First-principles data

When Hf₄ZrS₁₀ (space group P-3m1, no. 164) is calculated with HSE06 hybrid DFT, the theoretical band gap is 1.62 eV. When Sc₂Cu₂In (space group P4/mbm, no. 127) is calculated with DFT-LDA, the formation energy is -0.44 eV/atom. We ran r2SCAN meta-GGA on ZrCoNi₆ (space group P4/mmm, no. 123) and found that its bulk modulus is 195 GPa. We ran DFT (PBEsol) on Ti₆ZnBi₂ (space group P-62m, no. 189) and found that its volume is 18.3 Å³/atom. When NbMoCu₃Al₃ (space group Pmm2, no. 25) is calculated with DFT (PBEsol), the density of states within about 0.2 eV of the Fermi level is 0.565 states/eV per atom. When Ti3SeTe5 (space group P3m1) (+1.5% shear strain between [1-100] and [11-20]) is calculated with HSE06+D3(BJ), the theoretical band gap is 0.00 eV. When tricopper germanide (space group P6₃/mmc, no. 194) is calculated with PET-OMat-S (machine-learned potential), the formation energy is 0.00 eV/atom. We ran r2SCAN+D3(BJ) on ErSeBr (space group Pmmn, no. 59) (cell parameters taken from ErSeI) and found that its net magnetic moment is 1.00 μB/atom. We ran MACE-MPA-0 (machine-learned potential) on Y5OSe4 (space group I4/m) (remark: without LO-TO splitting) and found that its highest zone-center phonon frequency is 196 cm-1. We ran DSH on SBN50 (space group P2/m, no. 10) and found that its theoretical smallest direct gap is 5.488 eV. In the lab, Ba0.5Sr0.5Nb2O6 (alloy, P4bm) shows a smallest direct gap of 4.4 eV (photoelectrolysis quantum efficiency). We ran HSE06 hybrid DFT on IrPtAg3Al5 (space group P4mm) and found that its theoretical band gap is 0.00 eV. We ran HSE06 hybrid DFT on Ga₆AlAsSb₆ (space group Imm2, no. 44) and found that its theoretical smallest direct gap is 0.876 eV and its hole mass (harmonic mean over directions) is 0.112 m_e. When TiAgSi₂ (space group P4/nmm, no. 129) is calculated with PET-OMat-S (machine-learned potential), the elastic constant C44 is 69.10 GPa, the Poisson's ratio (Hill average) is 0.282, the longitudinal speed of sound in a polycrystal is 5.913 km/s, the transverse speed of sound in a polycrystal is 3.259 km/s and the elastic Debye temperature is 434.3 K. When Pd₂Pt₆Si (space group Immm, no. 71) is calculated with PET-MAD-S 1.6 (machine-learned potential), the volume is 14.9 Å³/atom. When ZrTaSn₂S₈ (space group P2/m, no. 10) ((100)-plane biaxial strain: +2.4%) is calculated with r2SCAN+D3(BJ), the lattice constant a is 8.472 Å, the lattice constant b is 3.669 Å, the lattice constant c is 8.939 Å, the density is 4.595 g/cm³, the mean distance to the nearest neighbour is 2.521 Å and the shortest distance from Ta to its first shell of neighbours is 2.435 Å. When orthorhombic indium orthovanadate (external pressure of 5 GPa) is calculated with HSE06+BSE, the binding energy of the lowest direct exciton is 1.359 eV, the energy of the lowest bright exciton is 3.592 eV and the refractive index at 589 nm with excitons is 2.042. When BaAgSeF (space group P4/nmm, no. 129) is calculated with DFT-LDA, the elastic constant C13 is 59.16 GPa, the elastic constant C33 is 79.74 GPa, the elastic constant C44 is 38.73 GPa, the Poisson's ratio (Hill average) is 0.314, the longitudinal speed of sound in a polycrystal is 4.047 km/s and the transverse speed of sound in a polycrystal is 2.107 km/s. We ran HSE06 hybrid DFT on Al₂SSe₂ (space group I4₁md, no. 109) (external pressure of 4 GPa) and found that its change in volume is -10.99 %. When Ge₂SnC₂ (space group Ima2, no. 46) is calculated with PET-MAD-S 1.6 (machine-learned potential), the lowest optical phonon at the zone centre (negative if imaginary) is -26.52 cm⁻¹. When Nb₃WMo₄ (space group P4/mmm, no. 123) is calculated with r2SCAN meta-GGA, the volume is 16.4 Å³/atom. When Co₃Cu₅ (space group P4mm, no. 99) is calculated with r2SCAN meta-GGA, the formation energy is 0.08 eV/atom. We ran r2SCAN meta-GGA on Au2AgSb (space group P4/mmm) and found that its volume is 21.7 Å³/atom. We ran DFT (PBEsol) on In₃BN₂P₂ (space group P3m1, no. 156) and found that its density of states within about 0.2 eV of the Fermi level is 0.108 states/eV per atom. We ran DFT (PBEsol) on L12 titanium trialuminide (-1% [110] uniaxial strain) and found that its lowest optical phonon at the zone centre (negative if imaginary) is 262.7 cm⁻¹. We ran DFT (PBEsol) on tetracobalt nitride (space group Pm-3m, no. 221) (-1% [001] uniaxial strain) and found that its net magnetic moment is 1.23 μB/atom. When Mg3Zn3S5Se (space group P1) (+1.2% uniaxial strain along [100]) is calculated with DFT (PBEsol), the mean electron effective mass is 0.20 m_e. When laitakarite (Bi₄Se₃) ((10-10)-plane biaxial strain: -1%) is calculated with rVV10, the energy relative to the unstrained cell is 1.005 meV/atom and the mean in-plane stress, positive in tension is -0.572 GPa. We ran DFT (PBEsol) on TaTiCo₆ (space group Pmm2, no. 25) and found that its density of states within about 0.2 eV of the Fermi level is 1.149 states/eV per atom, its spin polarisation near the Fermi level is -46.71 %, its shear modulus (Hill average) is 94.79 GPa, its Young's modulus (Hill average) is 250.4 GPa, its largest spin moment on one atom is 0.981 μB and its Poisson's ratio (Hill average) is 0.321. We ran DFT (PBEsol) on LiSb₃O₄Cl₂ (space group Amm2, no. 38) and found that its bulk modulus is 56 GPa. We ran r2SCAN+rVV10 on Au₄MnTe₄ (space group I-42m, no. 121) and found that its net magnetic moment is 0.45 μB/atom. We ran r2SCAN meta-GGA on copper indium disulfide (space group Aem2, no. 39) and found that its formation energy is -0.61 eV/atom. Experiment gives CuInS2 (I-42d) a formation enthalpy of -221.7 kJ/mol. We ran HSE06 hybrid DFT on In₃TiCu₂O₆ (space group C2/m, no. 12) (remark: doubtful) and found that its net magnetic moment is 0.12 μB/atom.